compound & symmetry & case & measured & functional & result \\
\hline
Au2AgSn & P4/mmm & Pd substituting for Ag, 1 in 8 & - & r²SCAN & lattice constant a 3.648 Å; lattice constant c 5.763 Å; mean distance from the doped site to its 10 nearest neighbours 2.898 Å; change in volume per atom -0.615 % \\
Yb$_3$Co & Pnma, no. 62 & - & - & r²SCAN & lattice constant a 7.236 Å; lattice constant b 9.049 Å; lattice constant c 6.121 Å; density 9.582 g/cm³; mean distance to the nearest neighbour 2.739 Å; shortest distance between two atoms 2.684 Å \\
V$_2$WMoTe$_8$ & P3m1, no. 156 & - & - & r2SCAN+rVV10 & lattice constant a 3.573 Å; lattice constant c 28.13 Å \\
BaInAuGe$_2$ & I4mm, no. 107 & - & - & r²SCAN & lattice constant a 4.797 Å; lattice constant c 10.72 Å \\
Rb$_2$MoOBr$_5$ & I4mm, no. 107 & Ta$_\text{Mo}$ center, 1 in 4 & - & HSE06 & lattice constant a 7.561 Å; lattice constant c 10.57 Å; mean distance from the doped site to its nearest neighbour 1.724 Å; change in volume per atom 0.255 % \\
HfTi4N4 & I4/m & - & - & r²SCAN & lattice constant a 6.835 Å; lattice constant c 4.220 Å; density 7.176 g/cm³; mean distance to the nearest neighbour 2.072 Å; shortest distance between two atoms 2.056 Å \\
BaScO3 & Pm-3m & - & - & r²SCAN & lattice constant a 4.175 Å \\
GaS & R$\bar{3}$m, no. 166 & Li$_\text{S}$ center, 1 in 14 & - & r2SCAN+D3(BJ) & lattice constant a 3.552 Å; change in volume per atom -2.034 % \\
Cd$_2$Zn$_2$Se$_3$Te & C2, no. 5 & - & - & r²SCAN & lattice constant a 13.27 Å; lattice constant b 6.029 Å; lattice constant c 6.037 Å; β of the conventional cell 116.5 ° \\
Sc$_3$Ru$_3$BP$_2$ & P$\bar{6}$2m, no. 189 & - & - & r²SCAN & lattice constant a 6.565 Å; lattice constant c 3.402 Å; density 6.681 g/cm³; mean distance to the nearest neighbour 2.455 Å; shortest distance between two atoms 2.312 Å \\
Au$_4$ZnGe & Fddd, no. 70 & - & - & GGA-PBEsol & lattice constant a 6.265 Å; lattice constant b 9.049 Å; lattice constant c 14.69 Å \\
YSn$_3$ & - & slab cut parallel to the (111) plane, about 11 Å thick & - & GGA-PBEsol & lattice constant a 6.563 Å; mean distance to the nearest neighbour 3.138 Å; height between the outermost atoms 8.194 Å \\
MoSSe & Pnnm & - & - & r2SCAN+D3(BJ) & lattice constant a 5.589 Å; lattice constant b 12.75 Å; lattice constant c 3.234 Å \\
Ba$_2$Au$_6$Ge$_3$ & P31m, no. 157 & - & - & r²SCAN & lattice constant a 7.965 Å; lattice constant c 4.656 Å \\
SrScPO & Pmc2$_1$, no. 26 & N$_\text{O}$ center, 1 in 8 & - & r²SCAN & lattice constant a 4.599 Å; lattice constant b 6.791 Å; lattice constant c 6.104 Å; mean distance from the doped site to its 2 nearest neighbours 1.983 Å; change in volume per atom 0.314 % \\
bct Sn & I4/mmm, no. 139 & - & a = 3.182, c = 5.831 Å (diffraction); Sn (white tin, I41/amd): density = 7.3 g/cm³ (293 K) & GGA-PBEsol & lattice constant a 3.947 Å; lattice constant c 3.373 Å; density 7.500 g/cm³; mean distance to the nearest neighbour 3.261 Å; shortest distance between two atoms 3.261 Å \\